DFT results

With PW91, we obtain for AsPZn₃ (Pmm2, #25) a computed E_gap of 0.0 eV. Calculations on Bi₄GeTe₇ (P3̄m1, #164) with rev-vdW-DF2 yield an a of 4.389 angstrom, a c-axis lattice parameter of 23.98 angstrom, a volumetric mass density of 7.476 g cm⁻³, an average nearest-neighbour interatomic distance of 3.083 angstrom, a shortest Te–X distance (X in the first shell) of 3.024 angstrom and a longest Te–X distance (X = first-shell neighbor) of 3.277 angstrom. As measured, Bi4GeTe7 (P-3m1) has a = 4.352 Å (hexagonal) and a density of 7.638 g/cm³ (trigonal, calculated from X-ray cell). Calculations on ordered MoS₀.₂₅Te₁.₇₅ (Cm, #8) with vdW-DF-cx (remark: doubtful: it includes the strain energy of another functional's geometry) yield a formation energy from the elements of -0.3 eV atom⁻¹. Calculations on FeMnNi₆ (P4/mmm, #123) with PBEsol yield a net magnetic moment μ of 1.3 μB/atom. Calculations on CCaO₃ (Pnma, #62) ((010) plane strained biaxially by -1%) with PET-OMat-S (machine-learned potential) yield an average volume per atom of 13 Å^3/atom. In experiments on unstrained CCaO3 (Pnma), the volume is 11.35 Å³/atom (diffraction). With r²SCAN, we obtain for Ta2Nb3P5 (C2/m) an average distance from the P site to its first coordination shell of 2.651 angstrom. With MACE-MPA-0 (machine-learned potential), we obtain for Co₃IrSi₄ (R3, #146) ((0001) plane strained biaxially by -3%) an average volume per atom of 11 Å^3/atom. Calculations on rhombohedral BaO₃Ti with PBEsol yield a total-energy difference E − E_P4mm of -1.36 meV/atom. With r²SCAN, we obtain for Se (C2/m, #12) an average volume per atom of 23 Å^3/atom. In experiments on Se (P21/c), the volume is 30.28 Å³/atom (diffraction). Calculations on ZnCd2WN4 (Pc) (+1.5% biaxial strain in the (001) plane, other dimensions held) with r²SCAN yield a computed Eg^dir of 1.794 eV. With r²SCAN, we obtain for ordered Ta₀.₈Nb₀.₂C (R3̄m, #166) an average volume per atom of 11 Å^3/atom. With PBE+D3(BJ), we obtain for Sn4S7Se (Cm) (+1.5% biaxial strain in the (100) plane) (remark: doubtful) a conduction-band effective mass of 0.37 m₀.